Calculated properties

When rhombohedral GaBP2 [R3m] (ε_biax = +1% in the (0001) plane) is calculated with PET-OMAD-S (machine-learned potential), the strain energy is 2.289 meV atom⁻¹ and the average of the two in-plane principal stresses (tension taken as positive) is 2.258 GPa. When trigonal ordered Ge1.5Si0.5C [P3m1] is calculated with GGA-PBEsol, the D(E) averaged from about 0.2 eV below to about 0.2 eV above EF is 0.297 states/eV per atom. When monoclinic ordered In0.5Ga0.5P0.5As0.5 [Cm] is calculated with GGA-PBE, the average volume per atom is 25.0 Å³ per atom. We ran CHGNet 0.3.0 (machine-learned potential) on ω-hafnium and found that its lowest zone-center optical phonon frequency (negative if imaginary) is -44.24 cm-1. When cubic PbCrO3 [Pm-3m] (constrained to the PbVO3 lattice) is calculated with GGA-PBEsol, the D(E) averaged from about 0.2 eV below to about 0.2 eV above EF is 0.614 states/eV per atom, the electron spin polarization in an energy window around EF is 99.97 % and the maximum atom-resolved spin moment is 1.849 μB. Experiment gives unstrained PbCrO3 (perovskite, Pm-3m) an ordered moment of 1.9 μB (for Cr, neutron diffraction). We ran r²SCAN on tetragonal Na2SrGeS4 [I-42m] and found that its formation energy is -1.36 eV atom⁻¹. We ran GGA-PBEsol on hcp copper [P63/mmc] (remark: doubtful) and found that its D(E) averaged from about 0.2 eV below to about 0.2 eV above EF is 0.324 states/eV per atom. We ran GGA-PBEsol on tetragonal ordered Sc0.5In0.5N [P4/mmm] ([110] axis strained by -3%, remaining dimensions unchanged) and found that its avg. NN distance rNN is 2.208 Å, its shortest bond length from In to its first coordination sphere is 2.208 Å and its longest center-to-vertex distance in the In coordination polyhedron is 2.302 Å. We ran MACE-MPA-0 (machine-learned potential) on monoclinic scandium tantalate [P21] and found that its B0 is 203 GPa. When trigonal ordered SnS1.75Se0.25 [P3m1] is calculated with SevenNet-l3i5+D3(BJ) (machine-learned potential), the arithmetic mean of the Voigt and Reuss shear moduli is 17.63 GPa, the Hill Young's modulus EH is 44.85 GPa, the elastic stiffness c11 is 108.7 GPa, the elastic stiffness c12 is 39.92 GPa, the elastic stiffness c13 is 11.13 GPa and the elastic stiffness c33 is 28.08 GPa. We ran r²SCAN on cubic Sr2HfMnO6 [Fm-3m] and found that its maximum atom-resolved spin moment is 2.800 μB. When trigonal Sn7Si5 [P3m1] is calculated with GGA-PBEsol, the unit cell dimension a is 4.248 Å, the c lattice constant is 21.46 Å, the theoretical density is 4.808 g cm⁻³, the avg. NN distance rNN is 2.588 Å, the shortest bond length from Sn to its first coordination sphere is 2.599 Å and the longest center-to-vertex distance in the Sn coordination polyhedron is 2.785 Å. We ran PBE+D3(BJ) on β-cesium chloride (remark: without LO-TO splitting) and found that its maximum zone-center phonon frequency (no LO-TO splitting) is 98 cm-1. When CsCl (Pm-3m) is measured, the highest zone-centre phonon is 101 cm⁻¹ (film, far-infrared transmission). When trigonal ordered Hg0.5Zn0.5S [P3m1] (ε_biax = -1% in the (10-10) plane) is calculated with Stillinger-Weber (force field), the average volume per atom is 22.1 Å³ per atom. We ran GGA-PBE on hexagonal tungsten disilicide and found that its theoretical density is 9.754 g cm⁻³, its avg. NN distance rNN is 2.579 Å, its unit cell dimension a is 4.615 Å, its c lattice constant is 6.645 Å and its minimum distance from W to any other atom is 2.591 Å. Measurements on it find a density of 10.12 g/cm³ (CrSi2 type (C40), X-ray density) and a = 4.61, c = 6.415 Å (hexagonal C40, metastable phase). When tetragonal LaZnPO [P4/nmm] (+1% (100) biaxial strain, out-of-plane dimension fixed) is calculated with r²SCAN, the directionally averaged hole effective mass (harmonic mean) is 0.442 m_e, the strain energy is 2.039 meV atom⁻¹ and the average of the two in-plane principal stresses (tension taken as positive) is 1.843 GPa. We ran GGA-PBEsol on monoclinic CTi2O6 [C2] and found that its average of the 4 shortest interatomic distances from the Ti site is 1.812 Å. We ran DFT-LDA on tetragonal Li2InFeO4 [I-4m2] and found that its formation energy is -1.88 eV atom⁻¹. When trigonal ordered Mg0.4Cd0.4Hg0.2Se [P3m1] (ε_biax = +1.5% in the (11-20) plane) is calculated with MACE-MPA-0 (machine-learned potential), the average volume per atom is 29.6 Å³ per atom. When rhombohedral Ga2PBi [R3m] is calculated with SevenNet-l3i5 (machine-learned potential), the average volume per atom is 26.2 Å³ per atom. We ran PET-OMat-S (machine-learned potential) on fluorite-type PtSn2 and found that its average volume per atom is 23.4 Å³ per atom. Experimentally, it has a volume of 22.19 Å³/atom (diffraction). We ran LAK on SnCdSeTe [P4/mmm] and found that its D(E) averaged from about 0.2 eV below to about 0.2 eV above EF is 0.152 states/eV per atom and its mean magnitude of the group velocity on the Fermi surface is 7.664 10⁵ m/s. We ran GGA-PBEsol on triclinic ordered In4Ge0.5Si0.5O8 [P-1] (P = 6 GPa) and found that its calculated Eg is 1.19 eV. When NiPtF6 [R-3] is calculated with PBE+U, the maximum atom-resolved spin moment is 1.850 μB. We ran rVV10 on B1 indium nitride and found that its calculated Eg is 0.00 eV. Measurements on InN (P63mc) find a band gap of 0.7 eV (300 K, direct). We ran DFT-LDA on hexagonal NbWS4 [P-6m2] (ε_biax = +0.5% in the (0001) plane) and found that its calculated Eg is 0.00 eV. When PdSn [Pnma] (+0.5% biaxial strain in the (010) plane) is calculated with MACE-MPA-0 (machine-learned potential), the strain energy is 0.140 meV atom⁻¹ and the average of the two in-plane principal stresses (tension taken as positive) is 0.224 GPa. When tetragonal Pb2LaNbO6 [P4/mmm] is calculated with WC, the average volume per atom is 16.0 Å³ per atom. We ran GGA-PBEsol on orthorhombic ordered Ta0.75Nb0.25C [Pmmm] (remark: doubtful: it includes the strain energy of another functional's geometry) and found that its formation energy is -0.66 eV atom⁻¹. When orthorhombic TaSi [Cmmm] is calculated with optB88-vdW, the D(E) averaged from about 0.2 eV below to about 0.2 eV above EF is 0.427 states/eV per atom and the mean magnitude of the group velocity on the Fermi surface is 8.092 10⁵ m/s. We ran SevenNet-l3i5 (machine-learned potential) on monoclinic hafnium silicate [Pc] and found that its average volume per atom is 10.0 Å³ per atom. When HfSiO4 (I41/amd) is measured, the volume is 10.73 Å³/atom (diffraction). When orthorhombic InGaAlP3 [Imm2] (ε_biax = +2% in the (001) plane) is calculated with r²SCAN, the calculated direct band gap is 1.769 eV.